{"compound": "Ni5 Si1", "space_group": "P-62m", "system": "in the unit cell of Cu5Si", "method": "SCAN", "mean density of states in a window of roughly ±0.2 eV centred on EF [states/eV per atom]": 1.455}
{"compound": "Dy1 Po1", "space_group": "R-3m", "method": "SCAN+rVV10", "mean density of states in a window of roughly ±0.4 eV centred on EF [states/eV per atom]": 1.114, "maximum local spin moment [μ_B]": 4.363}
{"compound": "C4H12Br4CuN2", "space_group": "C2/c", "method": "rVV10", "calculated Eg [eV]": 0.48}
{"compound": "anti-rutile Ti2N", "system": "(100)-plane biaxial strain: -1.2%", "method": "PBEsol", "atomic volume [A^3/atom]": 11.9, "experimental value": "unstrained Ti2N (P42/mnm): volume 12.37 Å³/atom (diffraction)"}
{"compound": "Co3 Cr1", "space_group": "Pmmn", "method": "MACE-MPA-0 (machine-learned potential)", "remark": "without LO-TO splitting", "ω_max(Γ) [cm^-1]": 237}
{"compound": "Rb2TeSeS4", "space_group": "P1", "system": "-1.2% uniaxial strain along [001]", "method": "r2SCAN", "E(ε) − E(0) [meV atom⁻¹]": 0.209, "uniaxial stress (tension positive) [GPa]": -0.173}
{"compound": "Ba1 Cu2 Si1", "space_group": "Pmmn", "system": "in the unit cell of BaNi2Si", "method": "TM", "mean density of states in a window of roughly ±0.2 eV centred on EF [states/eV per atom]": 0.411}
{"compound": "C1 In1 S1 Sc1", "space_group": "P2/m", "method": "PET-MAD-S 1.6 (machine-learned potential)", "E_f [eV atom⁻¹]": -0.65}
{"compound": "Cs2 Cu2 Te4 Zr1", "space_group": "P2", "system": "C222 chemical order, 50% hetero-pairs", "method": "PBEsol", "remark": "doubtful: it relaxed to a cell whose proportions differ from the given one's by over 8%", "energy relative to the C222 ordering with 100% unlike pairs [meV atom⁻¹]": 63.70}
{"compound": "Cu3 Nb1", "space_group": "Pm-3m", "system": "in the unit cell of NbRu3", "method": "r2SCAN", "remark": "doubtful", "bulk modulus B [GPa]": 117}
{"compound": "Hg3 Se4 Te2 Zn3", "space_group": "P3m1", "system": "(0001)-plane biaxial strain: +3%", "method": "SOGGA", "E(ε) − E(0) [meV atom⁻¹]": 12.77, "mean in-plane stress (negative in compression) [GPa]": 2.529}
{"compound": "Au5 Hf3", "space_group": "P4/mmm", "system": "in the unit cell of Ti3Au5", "method": "WC", "calculated Eg [eV]": 0.00}
{"compound": "C5H12N2S", "space_group": "P21/c", "system": "under an applied pressure of 2 GPa", "method": "r2SCAN+D3(BJ)", "remark": "doubtful", "me* [m_e]": 3.56}
{"compound": "F8 Mg1 O2 V2", "space_group": "C2/m", "system": "under an applied pressure of 1 GPa", "method": "HSE06+D3", "d_max from F to its first coordination shell [angstrom]": 1.982, "relative volume variation [%]": -4.092}
{"compound": "Rb2KAs", "space_group": "P63/mmc", "system": "+1% biaxial strain in the (0001) plane, other dimensions held", "method": "MACE-MPA-0 (machine-learned potential)", "E(ε) − E(0) [meV atom⁻¹]": 0.962, "mean in-plane stress (negative in compression) [GPa]": 0.352}
{"compound": "K3 Na1 S2 Se2 Zr1", "space_group": "Cmm2", "method": "r2SCAN+SOC", "me* [m_e]": 0.79}
{"compound": "Co2 S3", "space_group": "R-3c", "system": "in the unit cell of Mn2S3", "method": "HSE06", "remark": "doubtful", "calculated smallest valence-to-conduction band gap at the same k-point [eV]": 1.186}
{"compound": "Ag7AuCd2Sb", "space_group": "Cm", "system": "on the lattice of Ag7AuGa2Sb", "method": "WC", "mean density of states in a window of roughly ±0.4 eV centred on EF [states/eV per atom]": 0.260}
{"compound": "C1 N4 Ta3 W2", "space_group": "P3m1", "method": "BEEF-vdW", "atomic volume [A^3/atom]": 10.8}
{"compound": "Ge4 Si3", "space_group": "C2/m", "method": "GFN1-xTB (tight binding)", "remark": "doubtful", "me* [m_e]": 0.33}
{"compound": "Al1 Ga1 Ni3 Ta1", "space_group": "P4mm", "method": "PBEsol", "E_f [eV atom⁻¹]": -0.45}
{"compound": "Sr3Ru2O7", "space_group": "I4/mmm", "system": "+2% biaxial strain in the (110) plane, other dimensions held", "method": "r2SCAN", "remark": "doubtful", "E(ε) − E(0) [meV atom⁻¹]": 11.11}
{"compound": "CoNi", "space_group": "C2/m", "method": "r2SCAN", "E_f [eV atom⁻¹]": -0.01}
{"compound": "Nb3 Se10 V1", "space_group": "Pm", "method": "PET-MAD-S 1.6+D3(BJ) (machine-learned potential)", "remark": "without LO-TO splitting", "ω_max(Γ) [cm^-1]": 333}
{"compound": "Cu4 La1 Mg2 Sm1", "space_group": "P-6m2", "system": "uniaxial strain ε = -0.5% along [0001]", "method": "PBEsol", "spin polarisation near the Fermi level [%]": 65.15, "maximum local spin moment [μ_B]": 5.505, "E(ε) − E(0) [meV atom⁻¹]": 0.049, "uniaxial stress (tension positive) [GPa]": -0.153}
{"compound": "Rb2LiAsF6", "space_group": "Fm-3m", "method": "AM05", "atomic volume [A^3/atom]": 15.0}
{"compound": "Pt2 Se6 Zr1", "space_group": "C2/m", "method": "rev-vdW-DF2", "atomic volume [A^3/atom]": 22.5}
{"compound": "CrCu2", "space_group": "I4/mmm", "method": "PBEsol", "remark": "not the ground state; doubtful", "single-crystal elastic constant C13 [GPa]": 155.4, "single-crystal elastic constant C33 [GPa]": 279.3, "single-crystal elastic constant C44 [GPa]": 109.5, "Poisson's ratio (Hill)": 0.359, "longitudinal sound speed in the polycrystalline material [km s⁻¹]": 5.711, "isotropic aggregate VS [km s⁻¹]": 2.682}
{"compound": "CoGe2", "space_group": "C2/m", "method": "HSE06", "atomic volume [A^3/atom]": 14.0}
{"compound": "Cr1 Cu2 K2 Te4", "space_group": "C2/m", "method": "HSE06", "net magnetic moment μ [μB per atom]": 0.32}
{"compound": "Sc4PAsBi2", "space_group": "Imma", "system": "C2/m order with 62% unlike pairs", "method": "PET-MAD-S 1.6 (machine-learned potential)", "E_f [eV atom⁻¹]": -1.19}
{"compound": "As5 Ga6 P1", "space_group": "R3", "method": "r2SCAN", "mh* (harmonic average over directions) [m_e]": 0.167, "median ħω of optical transitions [eV]": 4.263}